C5H3Ag2N3O5 (P21/c): theory against experiment

Volume: calculated: r2SCAN+rVV10 10.63 Å³/atom | experiment: 11.20 Å³/atom (150 K, diffraction)